First-principles data

NiIn2 [Fm-3m], +2% isotropic strain within the (001) plane by hybrid DFT (HSE06) → average volume per atom 20.1 Å3/atom
ordered PtPdTe3Se0.5S0.5 [Cm] by HSE06+D3(BJ) → near-Fermi-level density of states (DOS, window half-width ≈ 0.4 eV) 0.349 states/eV per atom, ΔH_mix relative to PtPdTe3Se (P3m1) and PtPdTe3S (P3m1) 1.427 meV atom⁻¹
NiCo2Sn2 [P3m1] by DFT-PBEsol → bulk modulus 158 GPa
Li3Zr3PdPt2Ga3 [Imm2] by DFT (r2SCAN) → average volume per atom 15.7 Å3/atom
Nb2RuAg [P4/mmm] by HISS → average volume per atom 16.1 Å3/atom
NbWRuNi [P-1] by DFT (r2SCAN) → average volume per atom 14.3 Å3/atom
Al2PtPd [P4/mmm] by PET-OMat-S (machine-learned potential) → elastic modulus C44 76.10 GPa, ν (Hill average) 0.374
BaLaAu2As2 [P-3m1] by DFT-PBEsol → elastic modulus C33 89.04 GPa, elastic modulus C44 34.83 GPa, unscreened plasma energy averaged over polarisation directions 2.505 eV, bare in-plane plasma frequency ω_p,ab 3.048 eV, unscreened plasma frequency along c 0.489 eV, product of resistivity and electron mean free path, averaged over directions 29.22 10⁻¹⁶ Ω m²
In3Al2P5 [I-4m2] by TASK → calculated smallest direct gap 2.216 eV [experiment: In3Al2P5 (alloy, P63mc): band gap = 2.23 eV (nanostructure, 300 K, photoluminescence)]
Rb3Al2GaBi3H3 [R3], +3% uniaxial strain along [1-100] by DFT (r2SCAN) → calculated smallest direct gap 0.431 eV
TeSe2 [R-3m], uniaxial [1-100] strain of +1.5% by r²SCANh (remark: doubtful) → calculated smallest direct gap 0.483 eV
ordered Ba0.5Sr0.5PbO2 [Cmmm] by DFT (r2SCAN) (remark: doubtful) → directionally averaged hole effective mass (harmonic mean) 0.180 m0
Ti2NbSi2 [P4/mbm] by HSE12 → calculated energy gap 0.00 eV
Ag4CaSb2 [R-3m] by vdW-DF-cx (remark: doubtful: it includes the strain energy of another functional's geometry) → formation energy per atom -0.28 eV/atom
Ag2BiAsO6 [C2] by DFT (r2SCAN) → formation energy per atom -0.80 eV/atom
AgInTe2 [I-42m], -0.5% isotropic strain within the (110) plane by GW (G₀W₀@r²SCAN) → calculated smallest direct gap 1.870 eV [experiment: unstrained AgInTe2 (I-42d): smallest direct gap = 1.12 eV (300 K, absorption)]
MoNb6Pd [I4/mmm] by r²SCAN+rVV10 → calculated energy gap 0.00 eV
ordered Ga0.2Al0.8As0.2Sb0.8 [R3m], -1.5% isotropic strain within the (0001) plane by DFT-PBEsol → lowest Γ-point phonon frequency excluding acoustic modes (imaginary reported as negative) 35.39 cm-1
Nb2GaC [R-3m] by PBEsol+DMFT → calculated energy gap 0.00 eV
MoRu2Ag [P4/mmm] by DFT-PBEsol → crystallographic density D_x 11.43 g/cc, average nearest-neighbour interatomic distance 2.685 Å, unit-cell parameter a 2.733 Å, unit cell dimension c 7.896 Å, ⟨d⟩ from the Ru site to its 12 NNs 2.754 Å
Rb2HfCl2I4 [C2/m] by DFT (LDA) → average volume per atom 33.3 Å3/atom
Sr2Na2NiO2Se2 [I4/mmm] by DFT (r2SCAN) → near-Fermi-level density of states (DOS, window half-width ≈ 0.2 eV) 0.207 states/eV per atom, DOS spin polarization near E_F -77.94 %, max. atomic spin moment m_s 1.572 μB
ordered In0.4Al0.6P [I-4m2], pressurized to 1 GPa by PET-MAD-S 1.6 (machine-learned potential) (remark: without LO-TO splitting) → highest-frequency Γ mode without LO–TO splitting 458 cm-1
Zr2AlC [R-3m] by RPA@r²SCAN → formation energy per atom -0.73 eV/atom
RbCu3TeSe [P3m1] by MACE-MPA-0 (machine-learned potential) → bulk modulus 18 GPa
Ta3Au2 [I4/mmm] by DFT (r2SCAN) → unit-cell parameter a 3.380 Å, unit cell dimension c 15.37 Å, crystallographic density D_x 17.72 g/cc, average nearest-neighbour interatomic distance 2.828 Å
Ta4N3 [I4/mmm] by PET-OMat-S (machine-learned potential) → average volume per atom 12.0 Å3/atom
SbSO [I4/mmm], uniaxial [110] strain of +2% by r²SCAN-L → near-Fermi-level density of states (DOS, window half-width ≈ 0.2 eV) 0.098 states/eV per atom
NaBrCl2 [R-3m] by LDA (VWN) → electron effective mass 0.77 m0
AgIn2Sn [Cm] by DFT-PBEsol → lowest Γ-point phonon frequency excluding acoustic modes (imaginary reported as negative) 21.45 cm-1
In4Sn [C2/m], +1.5% biaxial strain in the (001) plane, other dimensions held by DFT (r2SCAN) → calculated energy gap 0.00 eV
AlNbO4 [P2/c] by DFT (r2SCAN) → formation energy per atom -3.14 eV/atom